Formula; Symmetry; lab value; Theory; Shear modulus μ [GPa]; Modulus of elasticity [GPa]; Poisson coefficient; Theoretical density [g/cm3]; Incompressibility K [GPa]; Ranganathan–Ostoja-Starzewski anisotropy index
tetragonal PdInTaO6; P4_2nm; -; DFT-r2SCAN; 87.9; 232; 0.32; 7.84; 214; 2.2
CaGeO3; R-3; "CaGeO3 (GdFeO3-type perovskite, Pnma): bulk modulus 194 GPa (isothermal, from high-pressure compression); CaGeO3 (Pnma): shear modulus 109.5 GPa (ultrasonic interferometry with synchrotron X-rays); CaGeO3 (perovskite, Pnma): density 5.17 g/cm³"; DFT-r2SCAN; 71.0; 185; 0.31; 4.61; 156; 1.1
monoclinic Ca2LaRuC4; C2/m; -; DFT-r2SCAN; 24.5; 66.6; 0.36; 4.53; 75.6; 10
cubic Co2PdTe4; Fd-3m; -; DFT-r2SCAN; 30.7; 82.6; 0.34; 7.81; 88.3; 0.20
monoclinic C4H12CuN10O2; P2_1/c; -; r²SCAN+rVV10; 10.5; 27.0; 0.29; 1.93; 18.2; 2.0
LaVSi3; P63/mmc; -; DFT-r2SCAN; 81.2; 191; 0.17; 4.97; 94.5; 0.15
tetragonal ZnInAlSe4; I-4; -; r²SCAN+rVV10; 24.2; 61.2; 0.27; 4.93; 43.7; 1.1
trigonal Mg2Rh3Sn; P-3m1; -; DFT-r2SCAN; 85.3; 216; 0.27; 8.65; 154; 0.09